## intermetallic WNbRuCu (space group P2/m)
BEEF-vdW results
volume: 15 A^3/atom

## lithium scandium gallium sulfide (Li2ScGaS4) (space group I-4)
r²SCAN+D3(BJ)-ATM results
volume: 21 A^3/atom

## intermetallic V3Al (space group P4/mmm), under biaxial strain of -2.4% in the (100) plane
AM05 results
volume: 13 A^3/atom

## rock salt HfN, -2.4% strain applied along the [111] axis
OFR2 results
volume: 11 A^3/atom
experiment: unstrained HfN (Fm-3m): volume 11.53 Å³/atom (diffraction)

## TaNbMo (space group Imma)
DFT-PBEsol results
volume: 17 A^3/atom

## double perovskite Cs2NaScBr6 (space group Fm-3m)
PET-OMat-S (machine-learned potential) results
volume: 36 A^3/atom

## intermetallic FeCu2Zn4 (space group I4/mmm)
DFT-r2SCAN results
volume: 14 A^3/atom

## ordered Ga0.75Al0.25As0.5Sb0.5 (space group P3m1), under biaxial strain of -3% in the (11-20) plane
optPBE-vdW results
volume: 26 A^3/atom

## Pb2SnSTeSe (space group Imm2)
DFT-HSE06 results
volume: 30 A^3/atom

## Ta5V (space group P4/mmm), +1.5% uniaxial strain along [110]
DFT-r2SCAN results
volume: 17 A^3/atom

## intermetallic Cu2AgZn (space group P4mm)
r²SCAN+SOC results
volume: 13 A^3/atom

## scandium vanadium nitride (ScV2N) (space group Cmmm)
DFT-PBEsol results
volume: 13 A^3/atom